{"formula": "rhombohedral TiW", "sg": "R-3m", "xc": "GGA-PBE", "mass per unit volume [g/cm^3]": 11.57, "nearest-neighbor distance averaged over all atoms [Å]": 2.854, "cell length a [Å]": 2.854, "c-axis length [Å]": 14.14, "shortest interatomic distance involving W [Å]": 2.854}
{"formula": "tetragonal ZrTaAl2", "sg": "P4/mmm", "xc": "PET-OMAD-S (machine-learned potential)", "remark": "without LO-TO splitting", "highest phonon wavenumber at q = 0 (without LO–TO splitting) [cm-1]": 307}
{"formula": "marcasite-type OsAs2", "xc": "PET-MAD-S 1.6 (machine-learned potential)", "frequency of the lowest Γ-point optical mode (negative values denote imaginary frequencies) [cm-1]": 126.7}
{"formula": "monoclinic SnPtS4", "sg": "C2/m", "case": "biaxially strained by -1% in the (100) plane", "xc": "PBE0@PBE", "theoretical E_g^dir [eV]": 2.668}
{"formula": "VTi3Si4", "sg": "Pmmm", "case": "+1% biaxial strain in the (001) plane, other dimensions held", "xc": "MACE-MPA-0 (machine-learned potential)", "strain energy [meV per atom]": 2.598, "mean in-plane stress (negative in compression) [GPa]": 2.881}
{"formula": "trigonal In2HfNbSi2", "sg": "P-3m1", "xc": "GGA-PBE", "volume per atom [Å^3/atom]": 18.6}
{"formula": "KLaRu2O6", "sg": "I-42m", "xc": "MACE-MPA-0 (machine-learned potential)", "frequency of the lowest Γ-point optical mode (negative values denote imaginary frequencies) [cm-1]": -75.79}
{"formula": "hexagonal SbI3", "sg": "P63", "case": "uniaxial strain ∥ [11-20]: -3.6%", "xc": "PET-OMat-S+D3(BJ) (machine-learned potential)", "volume per atom [Å^3/atom]": 39.9, "measured": "unstrained SbI3 (R-3): volume = 42.20 Å³/atom (diffraction)"}